## orthorhombic AgNCO (Cmcm), Cr substituting for Ag, doped with 25% chromium
r2SCAN+D3(BJ) results
lattice constant a: 3.722 Å
cell length b: 10.45 Å
c lattice constant: 6.012 Å
average bond length at the dopant site (2 nearest neighbors): 2.064 Å
change in average atomic volume: -1.204 %

## (101̄1)-oriented rhombohedral Pd₂CuIn₄ surface (R3̄m), slab thickness = 3.6 Å
r²SCAN results
surface formation energy: 0.76 J/m²

## rhombohedral PrC₃O₆H₃ (R3m), N substituting for O (3-fold site), substitution level 1/12
PBEsol results
lattice constant a: 10.51 Å
c lattice constant: 3.974 Å
average distance from the dopant atom to the nearest neighboring atom: 1.291 Å
change in average atomic volume: -2.336 %

## beta-ZnP₂, Cd substituting for Zn (site 1 of 2), substitution level 1/8
PBEsol results
calculated largest E_g near the Fermi energy: 0.524 eV
calculated E_LUMO − E_HOMO: 0.524 eV
observed: undoped ZnP2 (beta, monoclinic, P21/c): band gap = 1.6 eV (exciton optical spectroscopy)

## monoclinic Sc₃GeTe₂ (C2/c)
HSE06 results
remark: doubtful: it includes the strain energy of another functional's geometry
heat of formation: -1.25 eV/atom

## monoclinic HfZrRuSi₂ (C2/m)
MACE-MPA-0 (machine-learned potential) results
heat of formation: -0.92 eV/atom

## Rh6Zn5B (Immm), (001) surface, 6.1 Å film
HSE06 results
D(E) averaged from about 0.2 eV below to about 0.2 eV above E_F: 0.424 states/eV per atom

## rhombohedral Sn₃PtS₈ (R3̄m)
rev-vdW-DF2 results
calculated E_g^dir: 0.911 eV

## (110)-oriented tetragonal Co₂ZnSi surface (P4/mmm), slab thickness = 3.8 Å
PBEsol results
surface formation energy: 2.30 J/m²

## (101̄1)-oriented rhombohedral Ta₅Nb₂Co₆ surface (R3̄m), slab thickness = 8.4 Å
r²SCAN results
surface formation energy: 3.15 J/m²

## γ-Ba₄Ta₂O₉ (P6₃/m), Hf substituting for Ta, substitution level 1/4
r²SCAN results
lattice constant a: 6.128 Å
c lattice constant: 16.54 Å
average bond length at the dopant site (3 nearest neighbors): 1.983 Å
change in average atomic volume: 1.158 %

## tetragonal Mg₂HgZnS₄ (I4̄2m)
WC results
stiffness matrix element C33: 73.59 GPa
stiffness matrix element C44: 27.16 GPa
maximum phonon frequency at Γ (simulation cell): 358.1 1/cm
Poisson's ratio (Voigt–Reuss–Hill average): 0.362
v_L (polycrystal): 4.705 km s⁻¹
transverse acoustic velocity v_T in polycrystalline form: 2.185 km s⁻¹

## (100)-oriented orthorhombic BeZnS₂ surface (Pmn2₁), slab thickness = 10.8 Å
TASK results
EA: 2.20 eV

## (112̄0)-oriented rhombohedral Cs₅CuBi₂ surface (R3̄m), slab thickness = 16.1 Å
PBEsol results
surface formation energy: 0.24 J/m²

## TiSn₃S₂Se₆, Te substituting for S (next to 2 Sn and 1 Ti) in a sheet, doped with 25% tellurium
HSE06 results
calculated largest E_g near the Fermi energy: 0.679 eV
calculated E_LUMO − E_HOMO: 0.679 eV

## Ag9ZnAl2 (P4/mmm), Pd substituting for Ag (site 3 of 4), 1 in 18
HSE06 results
D(E) averaged from about 0.4 eV below to about 0.4 eV above E_F: 0.266 states/eV per atom